DFT results

At the mBJ level, LiBC in P63/mmc shows an average electron effective mass of 0.25 m0.

At the optB88-vdW level, TaWS₄ in R3m (1 + 1 superlattice) shows a near-Fermi-level density of states (DOS, window half-width ≈ 0.4 eV) of 0.346 states/eV per atom.

According to HISS, a freestanding sheet of GaAlSeS (two layers, turned 180°, Se over Se) (remark: doubtful) has an ionization energy of 5.72 eV.

According to DFT (r2SCAN), AuCuAgS₂ in Pmmn (2 + 2 superlattice) (remark: doubtful: this method may have relaxed the cell to another structure than the given one) has a cell volume per atom of 19.0 Å³/atom.

At the MACE-MPA-0 (machine-learned potential) level, CeAuSbBi in Pmm2 shows a VRH shear modulus G of 30.07 GPa, an E_Hill of 77.39 GPa, a highest phonon frequency at q = 0 for the cell used in the calculation of 125.5 cm⁻¹, a Voigt-Reuss-Hill Poisson ratio ν_VRH of 0.287, a longitudinal wave speed c_L in a polycrystal of 3.079 km/s and a v_t (polycrystal) of 1.684 km/s.

At the DFT (LDA) level, PdTeSe in P3m1 (1 + 1 superlattice) shows a near-Fermi-level density of states (DOS, window half-width ≈ 0.4 eV) of 0.436 states/eV per atom.

Measurements on RbEuO2 (R-3m) find a volume of 17.98 Å³/atom (diffraction). According to DFT (r2SCAN), RbEuO₂ in R-3m has a cell volume per atom of 18.0 Å³/atom.

At the HLE17 level, Zn₂Cd₂SeTe₃ in R3m (2 + 2 superlattice) shows an average electron effective mass of 0.14 m0.

According to DFT (PBEsol), Sc₂AlGaN₄ in Pm (1 + 1 superlattice) has a mass density of 4.075 g/cm³, an average nearest-neighbor distance ⟨d_NN⟩ of 1.952 Å, a lattice parameter a of 4.993 Å, a b of 3.338 Å, a lattice constant c of 5.932 Å and an angle between the a and c axes of the conventional cell of 90.03 °.

According to hybrid DFT (HSE06), ZrNiAuSi₂ in I-4m2 has a calculated bandgap energy of 0.00 eV.

According to DFT (PBEsol), Ba₆SnGeO₂ in Pmma (2 + 2 superlattice) has a heat of formation of -1.44 eV per atom.

At the rSCAN level, In₄Sb in P-3m1 (remark: doubtful: differences from other cells or methods may come from unequal k-meshes, smearings or other settings) shows a near-Fermi-level density of states (DOS, window half-width ≈ 0.4 eV) of 0.441 states/eV per atom.

According to PET-OMat-S (machine-learned potential), TiNbAl₂ in P4/mmm (1 + 1 superlattice) has a cell volume per atom of 16.6 Å³/atom.

According to DFT (PBEsol), VIr2Si3 in R3m has a near-Fermi-level density of states (DOS, window half-width ≈ 0.4 eV) of 0.407 states/eV per atom.

According to PET-MAD-S 1.6 (machine-learned potential), Mg₂TaPd₃ in P4/mmm has a heat of formation of -0.54 eV per atom.

At the DFT (PBEsol) level, Mg₂La₃Sn in Cmmm shows a cell volume per atom of 29.5 Å³/atom.

At the MACE-MPA-0 (machine-learned potential) level, YErPd₂As₂P₂ in P4mm (1 + 1 superlattice) shows a heat of formation of -0.97 eV per atom.

According to rev-vdW-DF2, Cu₃Ag₃Al₂ in Pmm2 (1 + 1 superlattice) (remark: doubtful: it includes the strain energy of another functional's geometry) has a heat of formation of -0.06 eV per atom.

In experiments on CeO2 (Fm-3m), the optical gap is 3.25 eV (from O 2p to Ce 4f states, at an unstated temperature, by diffuse reflectance). According to hybrid DFT (HSE06), ceria (CeO2) in Fm-3m has a calculated bandgap energy of 3.63 eV.

At the PBEsol+DMFT level, BaCrNiAs₂ in I-4m2 shows a largest lasting magnetic moment of any d shell in the paramagnetic regime of 1.813 μ_B, a maximum instantaneous local moment of a d shell of 2.686 μ_B and a mass enhancement factor of 3.237.

According to DFT (PBEsol), Ba2TaNbO6 in P4/mmm (1 + 1 superlattice) has a cell volume per atom of 13.6 Å³/atom.

At the DFT (PBEsol) level, MgCoPtSi2 in C2/m (1 + 1 superlattice) shows a heat of formation of -0.51 eV per atom.

According to DFT (PBEsol), La2Pd2Ga4SiGe in Pmm2 (1 + 1 superlattice) has a near-Fermi-level density of states (DOS, window half-width ≈ 0.4 eV) of 0.274 states/eV per atom.

At the rVV10 level, CoNi₃S₄ in P-43m shows a heat of formation of -0.44 eV per atom.

At the BEEF-vdW level, Al₆BiSbTe₄ in P4/nmm (2 + 2 superlattice) shows a near-Fermi-level density of states (DOS, window half-width ≈ 0.4 eV) of 0.355 states/eV per atom.

At the DFT (r2SCAN) level, WNiRh in Amm2 (1 + 1 superlattice) shows a heat of formation of -0.11 eV per atom.

At the DFT (PBEsol) level, YBiO₄ in C2/c shows a v_t (polycrystal) of 2.774 km/s and a Debye temperature from elastic wave velocities of 392.4 K.

At the HSE06+D3(BJ) level, ordered Ta₀.₅Nb₀.₅S₂ in P-3m1 (2 + 2 superlattice) shows a near-Fermi-level density of states (DOS, window half-width ≈ 0.4 eV) of 0.379 states/eV per atom.

At the WC level, AlGa in Amm2 (1 + 1 superlattice) shows a cell volume per atom of 17.8 Å³/atom.

At the DFT (LDA) level, TaMoC₂ in P-6m2 (1 + 1 superlattice) shows a near-Fermi-level density of states (DOS, window half-width ≈ 0.4 eV) of 0.518 states/eV per atom.

At the MACE-MPA-0 (machine-learned potential) level, In₃Ga₃P₄As₂ in C222 (2 + 2 superlattice) shows a heat of formation of -0.30 eV per atom.

At the TASK level, Nb4Se3S3 in P-1 (2 + 2 superlattice) (remark: doubtful: the cells may differ in a second way, such as a distortion that only some of them made, so their differences needn't come from the stated change) shows a near-Fermi-level density of states (DOS, window half-width ≈ 0.4 eV) of 0.400 states/eV per atom.